First-principles data

crystal; symmetry; case; functional; remark; result; measured
Sc5Ge3; P63/mcm; -; vdW-DF3-opt2; -; atomic volume 19.8 A^3/atom; -
rhombohedral diantimony tritelluride; -; -; r²SCAN, Reuss's bound, as under hydrostatic pressure; -; B_0 12 GPa; bulk modulus = 40 GPa (equation of state with B' = 4.0)
fluorite-type lutetium dihydride; Fm-3m; -; PBE0; -; Θ_D 398 K; Debye temperature = 361 K
NaVSi2O6; C2/c; -; HSEsol; -; calculated E_g^dir 3.20 eV; -
Ba6Al4(B6O13)(B6O14)(BO3)2; P-1; -; HSEsol; -; "lattice parameter a 6.982 Å; unit cell dimension b 13.819 Å; c lattice constant 14.614 Å; lattice angle α 86.60 degrees; beta 89.13 degrees; unit cell angle ∠(a, b) 83.62 degrees"; -
NdAlO3; R-3c; -; HSE06; 4f levels left out; calculated bandgap energy 5.84 eV; -
MnPt; P4/mmm; on the r2SCAN structure; RPA; -; energy required to separate the solid into free neutral atoms 4.75 eV/atom; -
orthorhombic heptachromium tricarbide; -; -; rVV10; -; calculated bandgap energy 0.00 eV; Cr7C3 (hexagonal, P63mc): band gap = 0 eV (metallic, no gap)